[Stillinger-Weber (force field)] Zn₆Se₅Te in R3: bulk modulus K = 70 GPa
[PET-OMAD-S (machine-learned potential)] Sc₇AlN₈ in Cmmm: bulk modulus K = 200 GPa
[r²SCAN] B20 RuSi: bulk modulus K = 222 GPa
[r²SCAN+D4] LaBi in Fm3̄m: bulk modulus K = 52 GPa [lab value: bulk modulus = 52 GPa (rock salt (B1), powder, high-pressure synchrotron XRD)]
[PET-OMAD-S (machine-learned potential)] InYSc2N4 in Pmm2: bulk modulus K = 147 GPa
[PET-OMat-S (machine-learned potential)] HfVAsP in Imm2: bulk modulus K = 135 GPa
[Stillinger-Weber (force field)] CdHg₄ZnSe₆ in Cm: bulk modulus K = 55 GPa
[PET-OMAD-S (machine-learned potential)] TaNbN in Cm: bulk modulus K = 248 GPa
[GGA-PBE] rock-salt CdO: bulk modulus K = 126 GPa [lab value: bulk modulus = 148 GPa (monteponite, 298 K, isothermal, K' fixed at 4)]
[PET-OMat-S (machine-learned potential)] Ti3V3GeSi2 in P-62m: bulk modulus K = 156 GPa
[MACE-MPA-0 (machine-learned potential)] Cu₂GaAlO₄ in C2/m: bulk modulus K = 148 GPa
[SevenNet-0 (machine-learned potential)] NiGaAs in F4̄3m: bulk modulus K = 105 GPa